First-principles data

[HSE06 hybrid DFT] Sn3As2Se6 (P-3, no. 147), substitutional Pb on the Sn site (6-fold site), substitution level 1/9 (remark: doubtful: it includes the strain energy of another functional's geometry): substitution energy E_sub = -0.49 eV
[GGA-PBEsol] germania (C2/m, no. 12): E_form = -1.73 eV/atom; vs experimental value: GeO2 (phase not stated): formation enthalpy = -580 kJ/mol, or -2.004 eV/atom (298 K)
[WC] In3Sc4Mg (Pmma, no. 51): average DOS within approximately ±0.4 eV of the Fermi level = 0.851 states/eV per atom
[r2SCAN meta-GGA] WYN3 (Pmc2_1, no. 26): theoretical VBM–CBM gap = 1.91 eV
[GGA-PBEsol] YLaMg, (100)-oriented film, roughly 8 angstroms thick: vacuum work function = 3.04 eV
[GGA-PBEsol] yttrium dicarbide (Fmmm, no. 69): average DOS within approximately ±0.4 eV of the Fermi level = 0.260 states/eV per atom
[DD-r²SCANH] PbCO2Cl (C2/m, no. 12), substitutional B on the C site, substitution level 1/8: theoretical widest band gap in the vicinity of the Fermi level = 3.517 eV, theoretical gap between the highest occupied and lowest unoccupied levels = 3.517 eV, M_tot per cell = 1 Bohr magnetons, largest local magnetic moment (spin contribution) = 0.120 Bohr magnetons
[HSE06 hybrid DFT] Pt2FeW (I4/mmm, no. 139), (100) facet, 3.8 Å thick: average DOS within approximately ±0.2 eV of the Fermi level = 0.363 states/eV per atom, spin polarisation in the vicinity of the Fermi level = -0.86 %, largest local magnetic moment (spin contribution) = 3.389 Bohr magnetons
[WC] kusachiite (copper bismuthate) (remark: not the ground state): average DOS within approximately ±0.4 eV of the Fermi level = 0.337 states/eV per atom, largest local magnetic moment (spin contribution) = 0.000 Bohr magnetons; vs experimental value: ordered moment = 0.85 μB (for Cu, by neutron diffraction)
[BEEF-vdW] ditungsten trinitride, substitutional S on the N site (3-fold site) in a sheet, substitution level 1/21: average DOS within approximately ±0.4 eV of the Fermi level = 0.320 states/eV per atom
[r2SCAN meta-GGA] HgZn2S2Se (P3m1), (11-20) surface, 4.0 Å film: CBM depth below vacuum = 3.78 eV
[r²SCAN+SOC] AlIn2MgSr (I-4m2, no. 119), substitutional Sn on the Mg site, substitution level 1/5: substitution energy E_sub = 0.57 eV
[r2SCAN meta-GGA] TiAl3-type Pd3Ta: average DOS within approximately ±0.4 eV of the Fermi level = 0.361 states/eV per atom
[GGA-PBEsol] Mo3W2Ta4 (P-3m1, no. 164), substitutional Hf on the Ta site (next to 7 Mo, 4 Ta and 3 W), doped with 6.25% hafnium: average DOS within approximately ±0.4 eV of the Fermi level = 0.646 states/eV per atom
[HSE06 hybrid DFT] AlTi4N3 (P6_3/mmc, no. 194), substitutional B on the N site (site 2 of 2), doped with 16.7% boron: theoretical gap between the highest occupied and lowest unoccupied levels = 0.000 eV
[optB86b-vdW] HgMgS2 (Pna2_1, no. 33), (100) facet, 14.2 Å thick: CBM depth below vacuum = 4.56 eV
[HSE06 hybrid DFT] RhCsSe2 (R3m, no. 160), (11-20) facet, 7.8 Å thick (remark: doubtful: it includes the strain energy of another functional's geometry): γ_surf = 0.42 J/m2
[GGA-PBEsol] Zr4CrZn3 (P4/mmm): average DOS within approximately ±0.2 eV of the Fermi level = 0.758 states/eV per atom, VRH shear modulus G = 43.51 GPa, Hill-averaged Young's modulus = 116.7 GPa, C11 = 176.9 GPa, C12 = 98.32 GPa, C13 = 102.5 GPa
[r2SCAN meta-GGA] PtAuBi2 (R-3m), (11-20) surface, 8.0 Å film: γ_surf = 0.71 J/m2
[GGA-PBEsol] Ti12Zr6O (R-3m, no. 166), neutral H at an interstitial site, periodic cell with 38 atoms: average DOS within approximately ±0.4 eV of the Fermi level = 1.179 states/eV per atom
[MACE-MPA-0 (machine-learned potential)] Al6NiCu3Co2 (Pm, no. 6): S-wave velocity of the polycrystalline material = 3.188 km s⁻¹, θD from the mean sound velocity = 460.2 K
[BLYP] Pt3B2 (R-3c) (remark: doubtful: it includes the strain energy of another functional's geometry): E_form = -0.14 eV/atom
[r2SCAN meta-GGA] Na5H4F (R-3m), neutral Na interstitial, 30-atom cell, from the pure elements: E_f = 3.45 eV
[r²SCAN+D3(BJ)] selenium (C2/c, no. 15) (remark: doubtful: it relaxed to a cell whose proportions differ from the given one's by over 8%): volume = 29.1 A^3/atom; vs experimental value: Se (P21/c): volume = 28.47 Å³/atom (173 K, diffraction)